First-principles data

According to DFT (PBE), LiZr$_5$Sb$_3$ (P6$_3$/mcm) has an average volume per atom of 21.1 Å^3/atom.
At the r2SCAN+U level, LiMnPO$_4$ (Pc) shows an E$_f$ of -2.50 eV per atom.
In the lab, LaZn5 (P6/mmm) shows a formation enthalpy of -188 kJ/mol, or -0.325 eV per atom (give or take 0.039, at 298 K, by solution calorimetry in tin). At the DFT (r2SCAN) level, LaZn$_5$ (P6/mmm) shows an E$_f$ of -0.35 eV per atom.
According to learned potential, on a structure that it relaxed and DFT didn't, the (111) surface of Ni8H (Fm-3m) has an adsorption energy of atomic hydrogen with the structure optimized and evaluated by a machine-learning potential of -0.62 eV, an adsorption energy of atomic oxygen with the structure optimized and evaluated by a machine-learning potential of 0.17 eV and an E$_{ads}$(H) − E$_{ads}$(O) (MLIP relaxation and energies) of -0.78 eV.